First-principles data

EAM (force field) run on WTaMo4 in Cmmm (remark: without LO-TO splitting) finished: top zone-centre optical mode = 270 cm-1
DFT-r2SCAN run on Sr2SiN2F2 in P-3m1 finished: lowest zone-center optical phonon frequency (negative if imaginary) = 70.49 cm-1, average high-frequency dielectric constant = 3.095, zero-frequency electronic refractive index (directional average) = 1.759
DFT-PBEsol run on Sc4FeRu3In4 in Imm2 finished: atomic volume = 17.4 Å3/atom
PBEsol+D3 run on wurtzite aluminum nitride in P6_3mc finished: atomic volume = 10.4 Å3/atom [measured: volume = 10.43 Å³/atom (diffraction)]
HSE06+D3(BJ) run on AgAuS in P2_1/m, -2% equibiaxial strain in (100) finished: calculated Eg^dir = 0.696 eV, elastic strain energy = 3.796 meV atom⁻¹, mean in-plane stress (negative in compression) = -1.475 GPa
DFT-r2SCAN run on rock-salt PbSe in Fm-3m, +2.4% biaxial strain in the (110) plane finished: lowest zone-center optical phonon frequency (negative if imaginary) = -43.88 cm-1
DFT-HSE06 run on LaNi4Zn in Cmmm (remark: without LO-TO splitting) finished: top zone-centre optical mode = 277 cm-1
PET-OMat-S (machine-learned potential) run on Cu2YBiO6 in R3 finished: lowest zone-center optical phonon frequency (negative if imaginary) = 123.2 cm-1
optB88-vdW run on CsAgC2 in P4/mmm finished: electron effective mass m* = 0.50 m0
DFT-r2SCAN run on NaRhSe2 in R-3m finished: atomic volume = 20.3 Å3/atom
GLLB-SC run on C2H6Zn in P21/c, at 2 GPa finished: calculated Eg^dir = 7.120 eV
GAM run on CaAu2In in P4/mmm finished: electronic density of states near the Fermi level (within about 0.2 eV) = 0.378 states/eV per atom, mean Fermi speed = 8.752 10⁵ m/s, isotropic shear modulus μ (Hill approximation) = 23.58 GPa, E_Hill = 60.21 GPa, elastic stiffness constant C11 = 76.32 GPa, elastic stiffness constant C12 = 19.49 GPa
SevenNet-0 (machine-learned potential) run on Ta3Mn3Ir3Al2Tl in Imm2 finished: atomic volume = 15.2 Å3/atom
DFT-r2SCAN run on ordered Sc0.8Ga0.2N in C2/m finished: atomic volume = 11.0 Å3/atom
DFT-r2SCAN run on In3AuBi4 in I-42m (remark: without LO-TO splitting) finished: top zone-centre optical mode = 141 cm-1
r2SCAN+rVV10 run on Hf2TiMnAl3 in P6mm, ε_[11-20] = -2%, uniaxial (remark: doubtful) finished: atomic volume = 16.9 Å3/atom